Within r2SCAN, Co2UPa (P2221) is found to have a magnetic moment of 0.00 Bohr magnetons per atom.

selenium dioxide (P212121) was studied in r2SCAN, where its crystal density equals 4.00 g cm⁻³, its energy above the convex hull of competing phases equals 23 meV/atom and its energy of cohesion equals 3.42 eV atom⁻¹. When SeO2 (selenolite, tetragonal, P42/mbc) is measured, the density is 4.161 g/cm³ (299 K, X-ray diffraction).

Within HSE06, CdHgPCl (C2/m) is found to have a computed direct band gap of 1.28 eV.

Within HSE06, magnesium tungstate (P2/c) is found to have a computed bandgap energy of 4.39 eV. When it is measured, the band gap is 4.06 eV (wolframite, monoclinic).

Within HSE06, Li8SiO6 (Cm) is found to have an average volume per atom of 9.1 A^3/atom. In experiments on Li8SiO6 (P63cm), the volume is 9.03 Å³/atom (diffraction).

Within r2SCAN+rVV10, BiTl3Hg (Imm2) is found to have a ΔHf of -0.02 eV atom⁻¹.

Ba5As3 (P63/mcm) was studied in r2SCAN+rVV10, where its ΔHf equals -1.29 eV atom⁻¹.

Sn2Ag2Sr (I4/mmm) (element: Sr) was studied in PBEsol, harmonic, where its softest optical mode frequency at q = 0 in GGA-PBEsol (negative if unstable) equals -13 cm-1, its PBEsol wavenumber of the highest mode at q = 0 with no LO-TO correction equals 174 cm-1, its lowest cell-doubling zone-boundary phonon frequency from PBEsol (imaginary frequencies given as negative) equals -8 cm-1, its PBEsol frequency of the most unstable phonon mode (negative, or 0 if no mode is unstable) equals -13 cm-1 and its maximum phonon frequency (PBEsol) equals 187 cm-1.

OsBaNaH7 (C2221) was studied in r2SCAN, of the electrons alone, at long wavelengths, where its n equals 1.832 and its birefringence magnitude equals 0.020.

potassium lanthanum fluoride (P4/mmm) was studied in HSE06, where its computed direct band gap equals 9.37 eV.

Within r2SCAN+rVV10, NiAs-type PbPt is found to have a spin polarization of the current (negative for minority spin) of 0.0 %, an rms group velocity of electrons at the Fermi energy of 9.41 10⁵ m/s, a lowest plasma frequency ωp along any direction of 5.45 eV, a resistivity scaling figure of merit ρ0 × λ of 10.1 10⁻¹⁶ Ω m², a ρλ figure of merit along the optimum axis of 8.6 10⁻¹⁶ Ω m² and a ρ0λ along the worst transport axis of 16.2 10⁻¹⁶ Ω m².

Within r2SCAN+rVV10, BaMgH4 (Cmcm) is found to have a min ω_opt(Γ) of 76 cm-1, a highest phonon frequency at Γ with the non-analytical term correction of 1496 cm-1 and a mean infrared-active phonon frequency of 125 cm-1.